When triclinic cobalt nickel aluminum silicide (Co3NiAlSi3) in P1, #1 is calculated with r²SCAN, the net spin moment is 0.00 μB per atom.
We ran r²SCAN on orthorhombic silver copper oxide (AgCu3O4) in Cmmm, #65 (remark: the magnetic order is undecided) and found that its net spin moment is 0.13 μB per atom.
We ran r²SCAN on trigonal Ni9GeIr4Te25 in P3, #143 and found that its net spin moment is 0.00 μB per atom.
When KNi2AlO6 in Cmcm is calculated with r2SCAN+U, the net spin moment is 0.00 μB per atom.
We ran r²SCAN on Sc18Co8Ga4GeSi in P4/mmm (remark: the magnetic order is undecided) and found that its net spin moment is 0.29 μB per atom.
We ran r2SCAN+U on ilmenite TiNiO3 and found that its net spin moment is 0.00 μB per atom. Measurements on it find a saturation moment per atom of 0.446 μB (in a saturating field, 1.5 K, pulsed-field magnetisation).
When rhombohedral AlMgLiTeO6 in R3, #146 is calculated with r²SCAN, the net spin moment is 0.00 μB per atom.
We ran r2SCAN+rVV10 on rhombohedral lithium lutetium copper selenide (LiLu2CuSe4) in R3m, #160 and found that its net spin moment is 0.00 μB per atom.
When TiTaTc2 in Fm-3m is calculated with r²SCAN, the net spin moment is 0.00 μB per atom.
We ran r²SCAN on cubic zirconium niobium oxide (Zr3NbO) in Pm-3m, #221 and found that its net spin moment is 0.00 μB per atom.
We ran r2SCAN+rVV10 on orthorhombic In2Sr9As6Te3 in Aem2, #39 and found that its net spin moment is 0.00 μB per atom.
We ran r2SCAN+U on Ni10Mn3O16 in C2/m and found that its net spin moment is 0.10 μB per atom.
We ran r²SCAN on monoclinic iridium germanide (Ir2Ge5) in C2/c, #15 and found that its net spin moment is 0.00 μB per atom.
We ran r²SCAN on rhombohedral lanthanum actinium oxide (LaAcO2) in R-3m, #166 and found that its net spin moment is 0.00 μB per atom.
When triclinic protactinium tin oxide (Pa2SnO6) in P-1, #2 is calculated with r²SCAN, the net spin moment is 0.00 μB per atom.
When monoclinic titanium tungsten oxide (Ti9W2O24) in C2/m, #12 is calculated with r2SCAN+U, the net spin moment is 0.00 μB per atom.
When monoclinic cadmium zinc aluminum selenide (Cd3Zn7Al4Se15) in Cm, #8 is calculated with r²SCAN, the net spin moment is 0.00 μB per atom.
When hexagonal intermetallic LaGa2 in P6/mmm, #191 is calculated with r²SCAN, the net spin moment is 0.00 μB per atom.
We ran r2SCANh on wurtzite GaAs and found that its net spin moment is 0.00 μB per atom.
When triclinic CuK15Si16O16N16 in P1, #1 is calculated with r²SCAN, the net spin moment is 0.00 μB per atom.
When CaGe2O5 in Pbam is calculated with HSE, the net spin moment is 0.00 μB per atom.
We ran r²SCAN on Ca13Pb2Ti15Tc2O48 in P1 and found that its net spin moment is 0.07 μB per atom.
We ran HSE on orthorhombic LuAsO3 in Pnma, #62 and found that its net spin moment is 0.00 μB per atom.
When cubic Ag24TaO32P7 in I23, #197 is calculated with r2SCANh, the net spin moment is 0.00 μB per atom.